Measurements on KGaH4 (Pnma) find a volume of 15.26 Å³/atom (diffraction). When KGaH4 (space group F-43m, #216) is calculated with HISS, the mean atomic volume is 16 Å^3/atom.
When GaAl6As5P2 (space group R3m, #160) is calculated with DFT (r2SCAN), the mean atomic volume is 22 Å^3/atom.
We ran SevenNet-0 (machine-learned potential) on ZnRhF6 (space group R-3) (+0.8% biaxial strain in the (0001) plane) and found that its mean atomic volume is 14 Å^3/atom.
When SrH2PbO2Br2 (space group Cm, #8) is calculated with DFT (r2SCAN), the mean atomic volume is 20 Å^3/atom.
Measurements on TiCu2Al (Fm-3m) find a volume of 13.66 Å³/atom (diffraction). We ran r2SCAN+SOC on TiCu2Al (space group Fm-3m, #225) and found that its mean atomic volume is 13 Å^3/atom.
When Sc3GaAlN5 (space group I4mm, #107) is calculated with DFT-PBEsol, the mean atomic volume is 10 Å^3/atom.
When Rb2VMnF6 (space group Fm-3m, #225) is calculated with TPSSh, the mean atomic volume is 15 Å^3/atom.
We ran rev-vdW-DF2 on full-Heusler ZrRu2Sn and found that its mean atomic volume is 17 Å^3/atom.
We ran OFR2 on NiCu3Ag2 (space group P-3m1) and found that its mean atomic volume is 13 Å^3/atom.
We ran DFT-PBEsol on Zr2Al (space group I4/mcm, #140) and found that its mean atomic volume is 20 Å^3/atom.
When ScBrI2 (space group C2/m, #12) (pressure: 1.5 GPa) is calculated with rVV10, the mean atomic volume is 33 Å^3/atom.
We ran PET-OMAD-S (machine-learned potential) on B19 MoRh and found that its mean atomic volume is 14 Å^3/atom.
We ran DFT (LDA) on Ba2SeH2 (space group P-3m1, #164) (pressure: 4 GPa) and found that its mean atomic volume is 23 Å^3/atom.
We ran OFR2 on VPdS2 (space group P-6m2, #187) and found that its mean atomic volume is 16 Å^3/atom.
When SrYIr4 (space group F-43m, #216) is calculated with PBEsol+U, the mean atomic volume is 18 Å^3/atom.
We ran WC on K2AlInTe4 (space group I-42m, #121) and found that its mean atomic volume is 32 Å^3/atom.
When ordered WSe1.5Te0.5 (space group P3m1, #156) (-3% isotropic strain within the (0001) plane) is calculated with rVV10, the mean atomic volume is 22 Å^3/atom.
When LaYPdCu (space group Amm2) is calculated with DFT-PBEsol, the mean atomic volume is 23 Å^3/atom.
When Mo2Ru3Cu2Rh (space group Amm2, #38) is calculated with DFT (r2SCAN), the mean atomic volume is 14 Å^3/atom.
When ordered Mg0.4Cd0.6S (space group Imm2, #44) (-1% isotropic strain within the (100) plane) is calculated with r2SCAN+D3(BJ)-ATM, the mean atomic volume is 24 Å^3/atom.
When SnGeAs2 (space group I-42d) is calculated with DFT (r2SCAN) (remark: doubtful: it relaxed to a cell whose proportions differ from the given one's by over 8%), the mean atomic volume is 26 Å^3/atom.
When Sc4In3N7 (space group R3m, #160) (-4.5% uniaxial deformation along [0001]) is calculated with DFT (r2SCAN), the mean atomic volume is 12 Å^3/atom.
We ran PET-OMat-S (machine-learned potential) on GaAl3N3Sb (space group Amm2, #38) and found that its mean atomic volume is 14 Å^3/atom.
When ZrPtCu2 (space group P4/mmm, #123) is calculated with hybrid DFT (HSE06), the mean atomic volume is 16 Å^3/atom.
When In2GaAlN2P2 (space group Amm2, #38) is calculated with PBEsol+D3, the mean atomic volume is 17 Å^3/atom.
We ran rev-vdW-DF2 on VTi2W3 (space group P4/mmm, #123) and found that its mean atomic volume is 15 Å^3/atom.
When CaCuAgSi2 (space group I-4m2, #119) is calculated with DFT (r2SCAN), the mean atomic volume is 18 Å^3/atom.
When WTi (space group Fd-3m, #227) is calculated with DFT-PBEsol, the mean atomic volume is 16 Å^3/atom.
In experiments on unstrained SnO2 (P42/mnm), the volume is 11.92 Å³/atom (diffraction). When cassiterite (SnO2) (+0.75% isotropic strain within the (100) plane) is calculated with DFT-PBEsol, the mean atomic volume is 12 Å^3/atom.
When NiAl2 (space group Immm) is calculated with DFT (LDA), the mean atomic volume is 13 Å^3/atom.
We ran DFT (r2SCAN) on Ba3Ti2O7 (space group Fmm2) and found that its mean atomic volume is 14 Å^3/atom.
We ran PET-OMat-S (machine-learned potential) on Cs2NaLiS2 (space group P-4m2) and found that its mean atomic volume is 29 Å^3/atom.